First-principles data

Calculations on MgCdZn2Se3S (Cm) with GGA-PBEsol yield an atomic volume of 23.9 Å^3/atom.

With MACE-MPA-0+D3(BJ) (machine-learned potential), we obtain for Ta2SrO6 (C2/m, no. 12) an atomic volume of 14.8 Å^3/atom. Experimentally, Ta2SrO6 (Pnma) has a volume of 13.12 Å³/atom (diffraction).

With TM, we obtain for GaPt6Hf (P4/mmm, no. 123) an atomic volume of 15.3 Å^3/atom.

With PET-OMAD-S (machine-learned potential), we obtain for PdMgCa (Pnma, no. 62) an atomic volume of 21.8 Å^3/atom.

With MS1, we obtain for MgZn2S3 (Cmc21) an atomic volume of 20.9 Å^3/atom.

With PET-OMAD-S (machine-learned potential), we obtain for V5Ge (Cmmm, no. 65) an atomic volume of 13.0 Å^3/atom.

Calculations on InPtTh (P-62m, no. 189) with PET-OMat-S (machine-learned potential) yield an atomic volume of 23.6 Å^3/atom.

With GGA-PBEsol, we obtain for AuMn2C (R-3m, no. 166) an atomic volume of 11.6 Å^3/atom.

Calculations on Pb3In3Cu4Ti6 (Amm2, no. 38) with r2SCAN+rVV10 yield an atomic volume of 17.6 Å^3/atom.

Calculations on ScPd6Ge2 (P-62m) with r²SCAN yield an atomic volume of 15.4 Å^3/atom.

With GGA-PBEsol, we obtain for Ni2CuAl4 (Amm2) an atomic volume of 13.1 Å^3/atom.

Calculations on Au5Pd6Fe (Cmmm, no. 65) with GGA-PBEsol yield an atomic volume of 15.4 Å^3/atom.